Calculated properties

crystal	space group	system	theory	remark	result	lab value
hexagonal HgS	P63mc	at 12 GPa	TPSS	-	calculated band gap 0.00 eV	HgS (cinnabar (alpha), P3121) at ambient pressure: band gap = 2.1 eV (direct)
tetragonal NiIr	P4/mmm	-	DFT-r2SCAN	-	θ_D from elastic constants 416.8 K	-
half-Heusler TiCoAs	F-43m	at 10 GPa	DFT-HSE06	-	calculated lowest direct bandgap 3.081 eV	-
trigonal Ga3InTe4	P3m1	-	PBE+D3(BJ)	-	density 5.583 g cm⁻³; average nearest-neighbor distance 2.629 Å; a-axis lattice constant 4.139 Å; cell length c 16.73 Å; mean bond length between the Te site and its 3 nearest neighbours 2.729 Å	-
InSbTe3	-	two-dimensional crystal, on the lattice of BiSbTe3	DFT-HSE06	doubtful	electron affinity χ 4.40 eV	-
tetragonal NiSr2TeO6	I4/m	-	DFT-r2SCAN	not the ground state	maximum spin magnetic moment on a single atom 1.666 μ_B	-
monoclinic MnNaF4	P21/c	-	PBE+U	-	a-axis lattice constant 5.865 Å; cell parameter along the b axis 4.996 Å; cell length c 5.895 Å; lattice angle β of the conventional cell 108.7 degrees	a = 5.736, b = 4.892, c = 5.748 Å (single crystal, single-crystal X-ray diffraction, on the paper's own axes)
zinc-blende ZnTe	-	-1% biaxial strain in the (111) plane	DFT-PBE	doubtful	low-frequency dielectric constant 11.9	unstrained ZnTe (F-43m): static permittivity = 10.1 (300 K)
monoclinic TaScCl8	P2	+6.75% shear strain between [010] and [100]	r2SCANh	-	calculated band gap 3.04 eV	-
rhombohedral TaCu3Te3Se	R3m	+2.4% biaxial strain in the (10-10) plane	DFT-PBE	-	calculated lowest direct bandgap 1.609 eV	-
tetragonal CuAsSe2	I-42d	-	AM05	-	atomic volume 25.1 Å³ per atom	-
monoclinic Sn2Ag3In2	C2/m	-	PET-OMat-S (machine-learned potential)	-	polycrystalline shear modulus in the Voigt-Reuss-Hill approximation 15.66 GPa; Young's modulus E in the Hill approximation 42.33 GPa; Poisson's ratio ν_H in the Hill approximation 0.351; longitudinal sound speed in the polycrystalline material 2.901 km/s; aggregate shear-wave velocity V_S 1.389 km/s; θ_D from elastic constants 163.3 K	-
Si2CGe	P-6m2	at 8 GPa	rev-vdW-DF2	-	atomic volume 14.4 Å³ per atom	-
tetragonal Mn3Fe13	P4/mmm	-	LDA (VWN)	-	magnetic moment per atom 1.83 Bohr magnetons per atom	-
tetragonal TiPbO3	P4mm	+0.8% uniaxial strain along [110]	DFT-PBEsol	without LO-TO splitting	maximum zone-center phonon frequency (no LO-TO splitting) 640 cm-1	unstrained TiPbO3 (tetragonal perovskite, P4mm): highest zone-centre phonon = 626.8 cm⁻¹ (ceramic, 300 K, unpolarised Raman)
monoclinic InScYN3	C2/m	-	DFT-r2SCAN	-	mean bond length between the In site and its 6 nearest neighbours 2.355 Å	-
tetragonal ZrHfO4	P-4m2	+3% biaxial strain in the (100) plane, other dimensions held	GW (G₀W₀@PBE)	-	calculated band gap 5.78 eV	-
tetragonal PtCoFe6	P4/mmm	-2% uniaxial strain along [110]	DFT-PBE	-	average lateral strain 0.749 %	-
cubic Ti2SrBaO6	Fm-3m	+1% uniaxial strain along [110], other dimensions held	DFT-r2SCAN	-	CBM effective mass 0.63 m_0	-
SiGeN2F2	Cmmm	-	DFT (LDA)	doubtful: it includes the strain energy of another functional's geometry	E_form -1.37 eV/atom	-
monoclinic In5P3Sb2	Cm	-	MACE-MPA-0 (machine-learned potential)	-	polycrystalline shear modulus in the Voigt-Reuss-Hill approximation 21.30 GPa; Young's modulus E in the Hill approximation 56.35 GPa; Poisson's ratio ν_H in the Hill approximation 0.323; H_V (empirical estimate) 3.217 GPa; longitudinal sound speed in the polycrystalline material 4.017 km/s; aggregate shear-wave velocity V_S 2.056 km/s	-
monoclinic Cu4CdMnSi2Se8	Pm	-	PET-OMat-S+D3(BJ) (machine-learned potential)	-	E_form -0.32 eV/atom	-
rock-salt ZrN	Fm-3m	+2.4% biaxial strain in the (001) plane	DFT-PBEsol	without LO-TO splitting	maximum zone-center phonon frequency (no LO-TO splitting) 516 cm-1	-
rhombohedral InY3N4	R-3m	at 20 GPa	PET-OMat-S+D3(BJ) (machine-learned potential)	-	atomic volume 12.6 Å³ per atom	-